Calculated properties

crystal & symmetry & case & functional & remark & result & experimental value \\
\hline
La$_{2}$TaNbO$_{8}$ & No. 3 & neutral O vacancy (site 4 of 4), 24-atom supercell & r2SCAN & - & calculated largest gap near E$_{F}$ 2.865 eV; calculated energy gap between occupied and unoccupied states 1.014 eV & - \\
cotunnite-type CaH2 & Pnma & neutral H interstitial, 24-atom cell & HSE06@PBE & - & calculated largest gap near E$_{F}$ 2.196 eV; calculated energy gap between occupied and unoccupied states 0.967 eV; total spin magnetic moment of the cell 1 Bohr magnetons; largest atomic spin magnetic moment 0.055 Bohr magnetons & - \\
InGa3S4 & P3m1 & - & r2SCAN+D3(BJ) & - & calculated largest gap near E$_{F}$ 1.674 eV; calculated energy gap between occupied and unoccupied states 1.674 eV & - \\
GaAl$_{5}$As$_{6}$ & No. 25 & - & HSE06@PBE & - & calculated largest gap near E$_{F}$ 2.079 eV; calculated energy gap between occupied and unoccupied states 2.079 eV & - \\
Zn$_{4}$SnSiO$_{8}$ & No. 82 & neutral H interstitial, 28-atom supercell & PW91 & - & calculated largest gap near E$_{F}$ 1.704 eV; calculated energy gap between occupied and unoccupied states 0.000 eV & - \\
MgCdZn$_{2}$S$_{4}$ & No. 38 & - & HSE06 & - & calculated largest gap near E$_{F}$ 3.112 eV; calculated energy gap between occupied and unoccupied states 3.112 eV & - \\
InAl$_{5}$As$_{6}$ & No. 8 & Zn atom occupying an Al lattice site (site 1 of 5), 6.67% Zn substitution & LDA & - & calculated largest gap near E$_{F}$ 1.355 eV; calculated energy gap between occupied and unoccupied states 0.000 eV & - \\
orthorhombic MgSiN2 & Pna21 & Ga substituting for Si, 1 in 8 & PBEsol & doubtful: the moment doesn't fit the electron count, so bands are partly filled on this k-mesh & calculated largest gap near E$_{F}$ 3.812 eV; calculated energy gap between occupied and unoccupied states 0.000 eV & undoped MgSiN2 (Pna21): band gap = 5.6 eV (X-ray emission and absorption) \\
Ir2Se3 & Pbcn & Co substituting for Ir, 12.5% Co & HSEsol & - & calculated largest gap near E$_{F}$ 0.672 eV; calculated energy gap between occupied and unoccupied states 0.672 eV & - \\
Ba$_{2}$ZrTiO$_{6}$ & No. 99 & F atom occupying an O lattice site (next to 1 Ti), 1 out of 24 & PBEsol & - & calculated largest gap near E$_{F}$ 2.434 eV; calculated energy gap between occupied and unoccupied states 0.000 eV & undoped Ba2ZrTiO6 (alloy, Pm-3m): band gap = 3.3 eV (diffuse reflectance) \\
Al$_{3}$Ga$_{2}$N$_{5}$ & No. 166 & Mg atom occupying a Ga lattice site, 25% Mg substitution & RPBE & - & calculated largest gap near E$_{F}$ 1.682 eV; calculated energy gap between occupied and unoccupied states 0.000 eV & Al3Ga2N5 (alloy, P63mc): band gap = 5.0 eV (film, 10 K, band-edge photoluminescence peak) \\
WO3 & P4/nmm & neutral O vacancy (next to 2 W), 32-atom cell & r2SCAN & - & calculated largest gap near E$_{F}$ 1.482 eV; calculated energy gap between occupied and unoccupied states 0.000 eV & undoped WO3 (P21/c): band gap = 2.62 eV \\